Formula & Symmetry & Case & Functional & Remark & Result & expt. \\
\hline
InGaO3 & R32 & N substituting for O (next to 2 Ga), 1 in 24 & PBE0@PBE & - & calculated gap between filled and empty levels 2.875 eV; net spin moment of the cell 1 μB; largest spin moment on one atom 0.267 μB & - \\
SnGe2 & P3m1 & Si substituting for Ge (next to 4 Sn), 1 in 16 & r2SCAN & - & density of states within about 0.4 eV of the Fermi level 0.053 states/eV per atom & - \\
β-MoB & - & neutral Mo vacancy, calculated in a cell of 28 atoms & r2SCAN & - & density of states within about 0.4 eV of the Fermi level 0.385 states/eV per atom & - \\
ilmenite-type MgSnO3 & R-3 & (11-20) surface, 10.5 Å film & LDA & - & ionization potential 7.09 eV & - \\
sodium aluminum germanide NaAlGe & P4/nmm & (100) facet, thickness t = 12.4 Å & optB86b-vdW & - & density of states within about 0.2 eV of the Fermi level 0.095 states/eV per atom & - \\
HfSi$_{7}$C$_{8}$ & Pm & - & HSE06 & - & calculated widest gap near the Fermi level 2.774 eV; calculated gap between filled and empty levels 2.774 eV & - \\
CuPt-ordered In$_{0.5}$Ga$_{0.5}$P & - & C incorporated on the P sublattice (next to 3 Ga and 1 In), in-plane biaxial strain of +1.5%, (0001) orientation (pseudocubic {111}), 1-in-14 substitution & PBE & - & lattice constant a 4.114 Å; lattice constant c 19.50 Å; mean distance from the doped site to its 4 nearest neighbours 2.148 Å; change in volume per atom -1.466 % & - \\
CdZnS2 & P3m1 & (11-20) surface, 5.9 Å film & PET-OMAD-S (machine-learned potential) & - & surface energy 0.40 J/m² & - \\
hcp Na(0001) slab & - & thickness t = 15.5 Å & PBEsol & - & work function 2.96 eV & Na (Im-3m): work function 2.75 eV \\
ordered In$_{0.75}$Ga$_{0.25}$P$_{0.25}$Sb$_{0.75}$ & Amm2 & - & LDA & doubtful: the k-points may have missed a band edge, or a crossing of bands & calculated gap between filled and empty levels 0.100 eV & - \\
VW2N3 & Amm2 & (010) surface, 4.3 Å film & PBE & - & work function 4.25 eV & - \\
L10 AuAg(110) slab & P4/mmm & thickness t = 8.2 Å & PW91 & - & density of states within about 0.2 eV of the Fermi level 0.314 states/eV per atom & - \\
ordered Na$_{0.75}$Li$_{0.25}$Cl & Pm$\bar{3}$m & - & PBE & - & highest zone-centre vibration of the computed cell 202.0 cm⁻¹ & - \\
Cu$_{4}$OS(110) slab & P$\bar{4}$3m & thickness t = 6.4 Å & LDA & doubtful: it includes the strain energy of another functional's geometry & surface energy 0.74 J/m² & - \\
ZrSnSe4 & P2/m & - & PBE+D3(BJ) & - & volume 25.0 Å³ per atom & - \\
SnSSe & P2$_{1}$/m & isolated sheet, 1L & LDA & - & ionization potential 6.34 eV & - \\